| Crystal | Space group | Case | Theory | Remark | ω_max(Γ) [cm⁻¹] | experimental value |
|---|---|---|---|---|---|---|
| C15 LaRu2 | Fd-3m | - | r2SCAN | without LO-TO splitting | 222 | - |
| Ti2Rh2Co3Ni | Fmmm | +2.4% uniaxial strain along [001] | PBEsol | without LO-TO splitting | 288 | - |
| skippenite (Bi2Se2Te) | No. 166 | +1.5% isotropic strain within the (0001) plane | rVV10 | without LO-TO splitting | 153 | unstrained Bi2Se2Te (rhombohedral tetradymite-type, R-3m): highest zone-centre phonon = 159 cm⁻¹ (300 K, polarised micro-Raman) |
| HfS2 | No. 166 | under 1.5 GPa pressure | PET-OMat-S+D3(BJ) (machine-learned potential) | without LO-TO splitting | 338 | HfS2 (P-3m1) at ambient pressure: highest zone-centre phonon = 338 cm⁻¹ (Raman at room temperature) |
| SrPd2SnP | No. 107 | - | PET-OMAD-S (machine-learned potential) | without LO-TO splitting | 257 | - |
| LaScNi2Sn2 | No. 164 | under 1 GPa pressure | HSE06 | without LO-TO splitting | 237 | - |
| MnFeB2 | No. 38 | - | r2SCAN | without LO-TO splitting | 792 | - |
| NaGaSnO4 | No. 82 | - | PBEsol | without LO-TO splitting | 743 | - |
| Ta5Cr | No. 123 | - | SevenNet-l3i5 (machine-learned potential) | without LO-TO splitting | 249 | - |
| ilmenite LiNbO3 | - | -2% isotropic strain within the (11-20) plane | CHGNet 0.3.0 (machine-learned potential) | without LO-TO splitting | 705 | unstrained LiNbO3 (R-3): highest zone-centre phonon = 738 cm⁻¹ (powder, Raman scattering) |
| HfPb2GeO8 | No. 71 | - | PBEsol | without LO-TO splitting | 739 | - |
| LaIrIn3 | No. 107 | - | HSE06 | without LO-TO splitting | 190 | - |
| Ga4PAs2Sb | No. 25 | - | PBEsol | without LO-TO splitting | 348 | - |
| Na2HgSiS4 | I-42m | -3% uniaxial strain along [110] | HSE06 | without LO-TO splitting | 547 | - |
| Pb2Sn2Se2STe | No. 8 | +3% isotropic strain within the (001) plane | HSE06 | doubtful: the cells may differ in a second way, such as a distortion that only some of them made, so their differences needn't come from the stated change; without LO-TO splitting | 174 | - |
| LaCoPoO6 | P312 | +1.5% biaxial strain in the (0001) plane | PBEsol | without LO-TO splitting | 634 | - |